HSEsol gives BiSb<sub>3</sub>Se<sub>3</sub>Te<sub>3</sub> (space group Cm) (remark: doubtful: the step to a band edge, which was taken from another method's bands, may not hold here) a calculated E<sub>g</sub>^dir of 0.194 eV.
HSE06@PBE gives PtAsF (space group P3m1) a calculated E<sub>g</sub>^dir of 2.108 eV.
DFT-PBE predicts that a 2D form of α-GeSe (space group Pnma) (N = 3 layers) has a calculated E<sub>g</sub>^dir of 0.925 eV. As measured, GeSe (Pnma) has a smallest direct gap of 1.52 eV (nanostructure, 4 layers, diffuse reflectance).
hybrid DFT (HSE06) gives the (001) surface of rock-salt SnSe (space group Fm-3m) (9.0 Å film) a calculated E<sub>g</sub>^dir of 0.640 eV. In the lab, bulk SnSe (orthorhombic layered, Pnma) shows a smallest direct gap of 1.06 eV (single crystal, 300 K, spectroscopic ellipsometry).
DFT-PBE gives the AlN(11-20) surface (9.4 Å thick layer) a calculated E<sub>g</sub>^dir of 2.942 eV. Experimentally, bulk AlN (2H, P63mc) has a band gap of 6.2 eV (300 K).
optB88-vdW gives the (010) surface of Y2ScInN4 (space group Cm) (8.4 Å film) a calculated E<sub>g</sub>^dir of 0.836 eV.
DFT (LDA) gives the zinc-blende InN(110) surface (3.5 Å thick layer) a calculated E<sub>g</sub>^dir of 1.149 eV. As measured, bulk InN (zincblende, F-43m) has a band gap of 0.61 eV (direct).
HSE06@PBE predicts that the PbSnSSe(11-20) surface (space group R3m) (12.8 Å thick layer) has a calculated E<sub>g</sub>^dir of 1.344 eV.
r²SCAN+rVV10 predicts that Pb3S2Se (space group Immm) has a calculated E<sub>g</sub>^dir of 0.558 eV.
hybrid DFT (HSE06) gives the Hg<sub>2</sub>SeTe(11-20) surface (space group P3m1) (9.1 Å thick layer) a calculated E<sub>g</sub>^dir of 1.331 eV.
DFT (r2SCAN) predicts that the cubic SrF<sub>2</sub>(311) surface (10.4 Å thick layer) has a calculated E<sub>g</sub>^dir of 6.247 eV.
hybrid DFT (HSE06) predicts that 2H-AlP has a calculated E<sub>g</sub>^dir of 3.160 eV. As measured, AlP (F-43m) has a smallest direct gap of 3.56 eV (300 K).
PBEsol+D3(BJ) gives the In<sub>3</sub>GaN<sub>4</sub>(010) surface (space group Cm) (8.7 Å thick layer) a calculated E<sub>g</sub>^dir of 0.515 eV.
DFT-PBE gives the (100) surface of Al2B3N5 (space group C2) (9.4 Å film) a calculated E<sub>g</sub>^dir of 3.642 eV.
WC gives CuAlTe2 (space group I-42d) a calculated E<sub>g</sub>^dir of 1.009 eV. In experiments on CuAlTe2 (I-42d), the band gap is 2.06 eV (approximate).
DFT (r2SCAN) gives CdZn3S2Se2 (space group P3m1) a calculated E<sub>g</sub>^dir of 1.217 eV.
PBEsol+D3(BJ) predicts that the Cd<sub>3</sub>SeTe<sub>2</sub>(010) surface (space group Imm2) (6.7 Å thick layer) has a calculated E<sub>g</sub>^dir of 1.532 eV.
hybrid DFT (HSE06) gives the α-HAlO<sub>2</sub>(110) surface (6.9 Å thick layer) a calculated E<sub>g</sub>^dir of 5.091 eV.
HSE06@PBE predicts that a 2D form of Si<sub>4</sub>H (bromine replacing the outermost hydrogen) has a calculated E<sub>g</sub>^dir of 2.243 eV.
HSE06@PBE predicts that antifluorite Li2Se (space group Fm-3m) has a calculated E<sub>g</sub>^dir of 4.327 eV.
DFT (LDA) gives the (110) surface plane of sinoite (Si<sub>2</sub>N<sub>2</sub>O) (9.3 Å thick layer) a calculated E<sub>g</sub>^dir of 3.812 eV.
HSE06@PBE predicts that vacancy-ordered double perovskite Cs<sub>2</sub>SnCl<sub>6</sub> (space group Fm-3m) has a calculated E<sub>g</sub>^dir of 4.043 eV. When Cs2SnCl6 (Fm-3m) is measured, the optical gap is 4.89 eV (powder, diffuse reflectance).
HSE06@PBE gives a 2D form of Hf<sub>3</sub>ZrS<sub>8</sub> (space group P2/m) (1L) a calculated E<sub>g</sub>^dir of 2.143 eV.
HSE06@PBE predicts that the SiGe(11-20) surface (space group P3m1) (H-terminated 5.9 Å slab) has a calculated E<sub>g</sub>^dir of 2.106 eV.
HSE06@PBE gives Ga<sub>5</sub>AlN<sub>6</sub> (space group P31m) a calculated E<sub>g</sub>^dir of 3.337 eV.
DFT (LDA) predicts that the Li<sub>3</sub>Sb(11-20) surface (space group P6<sub>3</sub>/mmc) (4.6 Å thick layer) has a calculated E<sub>g</sub>^dir of 0.836 eV. In the lab, Li3Sb (Fm-3m) shows a smallest direct gap of 3.1 eV (film, optical).
HSE06+D3(BJ) gives Cs2YAgF6 (space group Fm-3m) a calculated E<sub>g</sub>^dir of 5.575 eV.
hybrid DFT (HSE06) gives a sheet of W3MoS8 (space group Cm) (2 layers) a calculated E<sub>g</sub>^dir of 2.268 eV. In the lab, Mo0.25W0.75S2 (alloy, P63/mmc) shows an optical gap of 1.9 eV (1 layer, reflectance contrast at room temperature).
PBE+D3(BJ) predicts that a 2D form of SnSSe (space group P2<sub>1</sub>/m) (1L) has a calculated E<sub>g</sub>^dir of 0.991 eV.
HSE06@PBE gives a 2D form of BaPbSn<sub>2</sub>F<sub>8</sub> (space group C2/m) (1L) a calculated E<sub>g</sub>^dir of 5.612 eV.
hybrid DFT (HSE06) gives a film with its surfaces parallel to the (0001) planes of Lu<sub>2</sub>O<sub>3</sub> (film thickness ~12 Å) a calculated E<sub>g</sub>^dir of 5.482 eV.
HSE03 predicts that the (010) surface of GeSi2N4 (space group P21/m) (5.9 Å film) has a calculated E<sub>g</sub>^dir of 2.611 eV.